First-principles data

* orthorhombic SiS2 (No. 72): PBEsol+D3(BJ) (remark: doubtful: it relaxed to a cell whose proportions differ from the given one's by over 8%) computed smallest direct gap 2.691 eV
* B1 AlN, (111)-plane biaxial strain: -1.6%: hybrid DFT (HSE06) computed smallest direct gap 7.729 eV [lab value: AlN (F-43m): smallest direct gap = 5.93 eV (film, spectroscopic ellipsometry)]
* In3Ga2AlN6 (No. 156): HSE06@PBE computed smallest direct gap 1.251 eV
* Cs2Cd2Cl3I3 (No. 115): DFT (PBEsol) computed smallest direct gap 0.752 eV
* GaInAl2N4 (P4/mmm), at 4 GPa: revPBE computed smallest direct gap 2.582 eV
* MgSnSSe (No. 160): DFT (PBE) computed smallest direct gap 0.659 eV
* RbHS (No. 11), lattice fixed to that of KHS: HSE06@PBE computed smallest direct gap 4.539 eV
* H2HfMoO6 (No. 148): HSE06@PBE computed smallest direct gap 3.626 eV
* BiSbTe3 (No. 160): LDA (VWN) computed smallest direct gap 0.206 eV
* 2H-WSe2, (0001)-plane biaxial strain: -2.25%: PBE+D3(BJ) computed smallest direct gap 1.676 eV [lab value: unstrained WSe2 (P63/mmc): smallest direct gap = 1.69 eV (0 K, reflectance of the A exciton)]
* Sn2Pt2S7Se (No. 8), under uniaxial strain of -1.5% in the [100] direction: r2SCAN+D3(BJ) computed smallest direct gap 1.578 eV
* Na2SnO3 (No. 63): DFT (r2SCAN) computed smallest direct gap 2.592 eV [lab value: Na2SnO3 (C2/c): band gap = 4.2 eV (powder, diffuse reflectance at room temperature)]
* P-AuBr: PBE0@PBE computed smallest direct gap 3.155 eV
* pyrochlore Pb2Ta2O7 (No. 227): HSEsol computed smallest direct gap 2.590 eV
* LiF (Fm-3m): GW (G₀W₀@PBE) computed smallest direct gap 13.29 eV [lab value: band gap = 13.7 eV (rock salt, mostly low-temperature values)]
* SnSi3C4 (No. 215), under uniaxial strain of -0.8% in the [111] direction: GW (G₀W₀@PBE) computed smallest direct gap 2.460 eV
* CuAsSe2 (No. 160): DFT (PBEsol) computed smallest direct gap 0.682 eV
* BaSrO2 (No. 123), at 3 gigapascals: DFT (r2SCAN) computed smallest direct gap 2.517 eV
* MoSTe (R3m), -0.8% biaxial strain in the (0001) plane: GW (G₀W₀@PBE) computed smallest direct gap 1.736 eV
* MgZn3Sn2Si2N8 (No. 5): HSE06@PBE computed smallest direct gap 2.753 eV
* Mg2Zn5O7 (R3m), +1% biaxial strain in the (10-10) plane: DFT (r2SCAN) computed smallest direct gap 1.422 eV
* HfOS (No. 198): HSE06@PBE computed smallest direct gap 4.864 eV
* PbCaTi2O6 (No. 123), at 3 gigapascals: DFT (PBE) computed smallest direct gap 2.067 eV
* CsCl-type CsI (Pm-3m): GW (G₀W₀@PBE) computed smallest direct gap 5.668 eV [lab value: optical gap = 5.88 eV (9 K, three-photon spectroscopy)]